{"formula": "BaLaAuS3", "sg": "Pnma", "xc": "r²SCAN", "net magnetic moment μ [μ_B/atom]": 0.00}
{"formula": "MgHg4S5", "sg": "I-4m2", "case": "interstitial P", "xc": "the study of a defect (r2SCAN+rVV10, against HSE06's band edges)", "ΔE_f of the defect at midgap under optimal growth conditions for its formation [eV]": 0.45, "ΔE_f of the interstitial (E_F at mid-gap, μ of the pure element) [eV]": 0.25}
{"formula": "Zr4Co2N", "sg": "Fd-3m", "case": "(111) surface plane", "xc": "the study of adsorption in BEEF-vdW (on RPBE's structures)", "BEEF-vdW error estimate for E_ads(O) [eV]": 0.24}
{"formula": "Ca2AgSbO6", "sg": "P21/m", "xc": "r²SCAN", "E_f [eV/atom]": -1.96}
{"formula": "Zr3MnFe8", "sg": "R3m", "xc": "r²SCAN", "shear modulus of elasticity [GPa]": 85, "modulus of elasticity in tension [GPa]": 212}
{"formula": "LiNi3O4", "sg": "C2/m", "xc": "r2SCAN+U", "shear modulus of elasticity [GPa]": 96, "modulus of elasticity in tension [GPa]": 244}
{"formula": "Ta4Nb2C5", "sg": "C2/m", "xc": "r²SCAN", "D_calc [g cm⁻³]": 12.15, "signed distance to the hull of all other phases (positive above) [meV per atom]": 5, "energy of cohesion [eV/atom]": 8.23, "density of states at the Fermi energy [per eV per atom]": 0.33}
{"formula": "A15 Nb3Si", "case": "(210) surface plane", "xc": "GGA-PBEsol", "surface formation energy [J/m2]": 2.39}
{"formula": "Ca3Pt4Cd8", "sg": "Fm-3m", "xc": "r²SCAN", "net magnetic moment μ [μ_B/atom]": 0.00}
{"formula": "TmFe3Si2", "sg": "Pmmn", "xc": "r²SCAN", "E_f [eV/atom]": -0.43}
{"formula": "Y6Al3O", "sg": "Cmc21", "xc": "r²SCAN", "average volume per atom [Å³ per atom]": 25.6}
{"formula": "AgSbTe", "sg": "Pnma", "case": "neutral vacant tellurium site", "xc": "r2SCAN+rVV10", "ΔM_tot per vacancy [μ_B]": 0.00}
{"formula": "HoPO4", "sg": "I41/amd", "measured": "volume = 11.86 Å³/atom (diffraction)", "xc": "HSE06", "average volume per atom [Å³ per atom]": 11.8}
{"formula": "MnFe3Ga2", "sg": "Cmmm", "xc": "r²SCAN", "theoretical E_gap [eV]": 0.00}
{"formula": "Cu7AsS6", "sg": "P213", "xc": "r2SCAN, without spin-orbit coupling, over all directions", "CBM effective mass [m_0]": 0.40}
{"formula": "Tl2MoF5", "sg": "C2/c", "xc": "r2SCAN+U", "maximum local magnetic moment [μ_B]": 1.73, "saturation magnetisation μ_0M_s [T]": 0.00, "E(lowest non-FM order) − E(FM) [meV per magnetic atom]": -4}
{"formula": "BaAg2SnS4", "sg": "I222", "measured": "band gap = 1.77 eV (powder, UV-Vis-NIR diffuse reflectance)", "xc": "HSE06", "theoretical E_g (direct) [eV]": 1.88, "theoretical SOC-corrected band gap [eV]": 1.32}
{"formula": "Cu2HgSiSeS3", "sg": "Cm", "case": "(010) surface plane", "xc": "the study of adsorption in HSE06+D4 (starting from r2SCAN's structures)", "remark": "at this coverage", "HSE06+D4 adsorption energy of hydrogen [eV]": 0.43}
{"formula": "HgCd3", "sg": "P63/mmc", "xc": "r²SCAN", "D_calc [g cm⁻³]": 9.99, "signed distance to the hull of all other phases (positive above) [meV per atom]": 7, "energy of cohesion [eV/atom]": 0.91, "density of states at the Fermi energy [per eV per atom]": 0.28}
{"formula": "NaBiSe2", "sg": "R-3m", "xc": "r2SCAN+rVV10", "elongation of the equilibrium morphology": 1.01, "particle flatness (Wulff model)": 1, "average surface energy of the equilibrium crystal shape [J/m2]": 0.42, "5 nm particle formation energy [eV/atom]": -0.764}
{"formula": "GeSeS", "sg": "P21/c", "xc": "r²SCAN", "bulk modulus K [GPa]": 9}
{"formula": "Hf2Pd3Zn", "sg": "P4mm", "xc": "r²SCAN", "D_calc [g cm⁻³]": 12.24, "signed distance to the hull of all other phases (positive above) [meV per atom]": -27, "energy of cohesion [eV/atom]": 5.15, "density of states at the Fermi energy [per eV per atom]": 0.38}
{"formula": "Hg7In32MoSe24", "sg": "P1", "case": "(100) surface plane", "xc": "r2SCAN+rVV10", "surface formation energy [J/m2]": 0.43}
{"formula": "ScIn2Te4", "sg": "R-3m", "xc": "rev-vdW-DF2", "theoretical E_gap [eV]": 0.00}
{"formula": "Ag2SnSe3", "sg": "Cc", "xc": "the study of doping limits (r2SCAN+rVV10, against HSE06's band edges)", "VBM-referenced Fermi energy at the hole-doping limit [eV]": 0.32}
{"formula": "monoclinic zirconium(IV) oxide", "measured": "shear modulus = 97 GPa (baddeleyite), Young's modulus = 240 GPa (monoclinic, ceramic)", "xc": "r²SCAN", "shear modulus of elasticity [GPa]": 92, "modulus of elasticity in tension [GPa]": 236}
{"formula": "PbMg7Sb8F40", "sg": "P1", "xc": "r²SCAN", "average volume per atom [Å³ per atom]": 14.2}
{"formula": "Y4Ga2O", "sg": "I4/mmm", "xc": "r²SCAN", "D_calc [g cm⁻³]": 5.25, "signed distance to the hull of all other phases (positive above) [meV per atom]": 69, "energy of cohesion [eV/atom]": 4.89, "density of states at the Fermi energy [per eV per atom]": 0.25}
{"formula": "Cu2InGaS4", "sg": "I-4", "xc": "r²SCAN", "net magnetic moment μ [μ_B/atom]": 0.00}
{"formula": "Ag3O", "sg": "P-31m", "measured": "volume = 15.16 Å³/atom (diffraction)", "xc": "r²SCAN", "average volume per atom [Å³ per atom]": 15.3}
{"formula": "WRu2Be", "sg": "Fm-3m", "case": "(211) surface plane", "xc": "r²SCAN", "WF [eV]": 4.43}
{"formula": "AgInSeS", "sg": "Cc", "xc": "r2SCAN+rVV10", "theoretical E_gap [eV]": 0.61}